tetragonal YSc2AlN4 (I-4m2) | PET-OMAD-S (machine-learned potential) | V/N 11.4 Å³/atom
orthorhombic NiGe (Pnma) | GGA-PBE | V/N 13.7 Å³/atom; vs measured: volume 13.40 Å³/atom (diffraction)
rhombohedral ordered Ta1.5Nb1.5Ge (R32) | MACE-MPA-0 (machine-learned potential) | V/N 16.9 Å³/atom
orthorhombic Co3Cu3Al2 (Fmmm) | MACE-MPA-0 (machine-learned potential) | V/N 11.7 Å³/atom
cubic BaMoO3 | DFT-LDA | V/N 12.7 Å³/atom
FeSi-type CoSi | r2SCAN+rVV10 | V/N 10.5 Å³/atom
hexagonal AlBNP (P-6m2), at p = 4 GPa | PBE+D3(BJ) | V/N 13.3 Å³/atom
wurtzite SiC, +1% (0001) biaxial strain | GFN1-xTB (tight binding) | V/N 11.5 Å³/atom; vs measured: unstrained SiC (P63mc): volume 10.34 Å³/atom (diffraction)
tetragonal HfTaNiSi2 (I-4m2) | GGA-PBEsol | V/N 15.5 Å³/atom
orthorhombic ordered Hf0.5Zr0.5N (Pmmn) | SevenNet-0 (machine-learned potential) | V/N 12.0 Å³/atom
Ta2ZrMoC2 (P3m1) | PET-OMAD-S (machine-learned potential) | V/N 13.9 Å³/atom
gamma-Zn3P2O8 (P21/c), +2% [010] uniaxial strain | DFT-LDA | V/N 11.6 Å³/atom; vs measured: unstrained Zn3P2O8 (C2/c): volume 12.80 Å³/atom (diffraction)